{"compound": "FeNi", "space_group": "C2/m", "system": "under biaxial strain of +0.75% in the (100) plane", "method": "DFT (PBE)", "density of states within about 0.2 eV of the Fermi energy [states/eV per atom]": 0.863, "⟨vF⟩ [10⁵ m/s]": 3.036, "spin polarization around the Fermi energy [%]": -63.42, "highest spin magnetic moment among all atomic sites [μ_B]": 2.654, "strain energy [meV/atom]": 1.354, "mean biaxial stress (tension positive) [GPa]": 2.727, "lab value": "unstrained FeNi (alloy, Fm-3m): ordered moment = 2.6 μB (for Fe, neutron diffuse scattering)"}
{"compound": "GeSiCSn", "space_group": "Pmm2", "system": "at 4.5 GPa", "method": "rev-vdW-DF2", "density of states within about 0.2 eV of the Fermi energy [states/eV per atom]": 0.263, "⟨vF⟩ [10⁵ m/s]": 8.575}
{"compound": "PbSnGe2", "space_group": "Pmm2", "method": "DFT (PBEsol)", "density of states within about 0.2 eV of the Fermi energy [states/eV per atom]": 0.194, "⟨vF⟩ [10⁵ m/s]": 5.393}
{"compound": "NbHfC2", "space_group": "R-3m", "method": "DFT-LDA", "density of states within about 0.2 eV of the Fermi energy [states/eV per atom]": 0.322, "⟨vF⟩ [10⁵ m/s]": 6.254}